Within HSEsol, MgInPTe (Pmn21) is found to have a calculated band gap of 2.0 eV.

Within hybrid DFT (HSE06), monoclinic PbInHfF₇ (Cm, no. 8) is found to have a calculated band gap of 4.3 eV.

Measurements on Bi2OS2 (P4/nmm) find an optical gap of 0.99 eV (from a Tauc plot that assumes a direct transition, at an unstated temperature, by diffuse reflectance, on a powder). Within hybrid DFT (HSE06), tetragonal Bi₂OS₂ (P4/nmm, no. 129) is found to have a calculated band gap of 1.3 eV.

Experiment gives Ni2ZrSn (Fm-3m) a band gap of 0 eV (Heusler, a metal, no gap). Ni2ZrSn (Fm-3m) was studied in r²SCAN+rVV10, where its calculated band gap equals 0.0 eV.